Formula; Space group; System; measured; Method; Remark; Result
TaWS4; -; sheet, +2.4% biaxial strain in its plane; -; PBE; -; lowest optical phonon at the zone centre (negative if imaginary) 109.1 cm⁻¹
TiZrGe2; #59; -; -; PBEsol; -; density of states within about 0.2 eV of the Fermi level 0.406 states/eV per atom
Ba2SrIrO6; Fm-3m; -; Ba2SrIrO6 (R-3m): volume = 15.63 Å³/atom (298 K, diffraction); PBE; -; volume 16.2 Å³ per atom
MoW3O12; #75; ε_biax = -0.75% in the (001) plane; -; HSE06@PBE; -; calculated band gap 2.27 eV
Pt7Ir; #65; ε_biax = -1% in the (001) plane; -; PBE; -; density of states within about 0.2 eV of the Fermi level 1.605 states/eV per atom
ScZn2Ge; P4/mmm; -; -; SevenNet-0 (machine-learned potential); without LO-TO splitting; highest zone-center phonon frequency 228 cm⁻¹
SnTiSSe3; -; sheet, +1% uniaxial strain along the shortest lattice vector; -; r2SCAN; -; "lattice constant a 3.684 Å; lattice constant b 6.454 Å; mean distance to the nearest neighbour 2.543 Å; height between the outermost atoms 3.096 Å; shortest distance from S to its first shell of neighbours 2.404 Å; longest distance from S to its first shell of neighbours 2.601 Å"
CoAsP; #4; (001)-plane biaxial strain: -3.6%, cell clamped out of plane; -; PET-OMat-S (machine-learned potential); -; "energy relative to the unstrained cell 49.53 meV/atom; mean in-plane stress, positive in tension -16.68 GPa"